First-principles data

rhombohedral YKS2 [R-3m, no. 166], +0.5% uniaxial strain along [11-20] by HSE06@PBE → calculated direct band gap 4.181 eV
MgSiN2 [R-3m] by PBE0@PBE → calculated bandgap 6.3 eV [measured: MgSiN2 (Pna21): band gap 5.6 eV (X-ray emission and absorption)]
CsCl-type ZnLa [Pm-3m, no. 221] by PET-OMat-S (machine-learned potential) → cell volume per atom 27 Å³/atom [measured: volume 26.37 Å³/atom (diffraction)]
BiSbSeTe2 [P21/m] by PET-OMAD-S+D3(BJ) (machine-learned potential) → E_form -0.2 eV atom⁻¹
monoclinic Si2GeO6 [C2, no. 5], +0.75% biaxial strain in the (001) plane by revPBE+D3(BJ) → calculated bandgap 4.6 eV
tetragonal Cr2SrAs2 [I4/mmm, no. 139], +1.2% uniaxial strain along [001] by BLYP → DOS within ~0.2 eV of E_F 0.686 states/eV per atom, largest atomic spin magnetic moment 2.443 μB [measured: Cr2SrAs2 (I4/mmm): ordered moment 1.9 μB (for Cr, give or take 0.1, at 12 K, by neutron diffraction, on a polycrystal)]
B2 HfRu [Pm-3m], -3% biaxial strain in the (110) plane by r²SCAN → DOS within ~0.2 eV of E_F 0.192 states/eV per atom, E(ε) − E(0) 39.29 meV/atom, average in-plane stress (tensile positive) -12.77 GPa
orthorhombic CoSc3C4 [Immm, no. 71] by PBEsol → DOS within ~0.2 eV of E_F 0.381 states/eV per atom
trigonal GaInPSb [P3m1, no. 156], -1.2% biaxial strain in the (0001) plane by PET-OMat-S (machine-learned potential) (remark: without LO-TO splitting) → highest Γ-point phonon frequency 314 cm-1
In3PAs2 [P3m1] by GFN1-xTB (tight binding) → cell volume per atom 28 Å³/atom
tetragonal RuCaO2Se [P4/mmm, no. 123], on the lattice of CaRuO2S by PBE → DOS within ~0.2 eV of E_F 0.544 states/eV per atom
monoclinic GeSi5N8 [Pm, no. 6], +2.4% biaxial strain in the (010) plane by PET-OMat-S+D3(BJ) (machine-learned potential) → E(ε) − E(0) 19.71 meV/atom, average in-plane stress (tensile positive) 11.77 GPa